First-principles data

Calculations on Fe2O3 (C2) (pH: 7) with a Pourbaix diagram (r²SCAN, with tabulated energies of ions and oxides) yield a Gibbs free energy relative to the stable Pourbaix phases at 1.23 V and pH 7 of 0.00 eV/atom, a fraction of atoms, not counting oxygen and hydrogen, that pass into solution or the gas phase at pH 7 and a potential of 1.23 V of 0.0 % and a volume of oxygen-bearing solid decomposition products relative to the original volume at 1.23 V and pH 7 of 0.0.
With a Pourbaix diagram (r²SCAN, with tabulated energies of ions and oxides), we obtain for LiCuO2 (Fd-3m) (pH: 7) a Gibbs free energy relative to the stable Pourbaix phases at 1.23 V and pH 7 of 0.21 eV/atom, a fraction of atoms, not counting oxygen and hydrogen, that pass into solution or the gas phase at pH 7 and a potential of 1.23 V of 50 % and a volume of oxygen-bearing solid decomposition products relative to the original volume at 1.23 V and pH 7 of 0.6.
Calculations on Cu2MgO4 (Fd-3m) (pH: 7) with a Pourbaix diagram (r²SCAN, with tabulated energies of ions and oxides) yield a Gibbs free energy relative to the stable Pourbaix phases at 1.23 V and pH 7 of 0.14 eV/atom, a fraction of atoms, not counting oxygen and hydrogen, that pass into solution or the gas phase at pH 7 and a potential of 1.23 V of 33 % and a volume of oxygen-bearing solid decomposition products relative to the original volume at 1.23 V and pH 7 of 0.6.
With a Pourbaix diagram (r²SCAN+U, with tabulated energies of ions and oxides), we obtain for Cs2CoO3 (C2/m) (pH: 7) a Gibbs free energy relative to the stable Pourbaix phases at 1.23 V and pH 7 of 0.63 eV/atom, a fraction of atoms, not counting oxygen and hydrogen, that pass into solution or the gas phase at pH 7 and a potential of 1.23 V of 67 % and a volume of oxygen-bearing solid decomposition products relative to the original volume at 1.23 V and pH 7 of 0.2.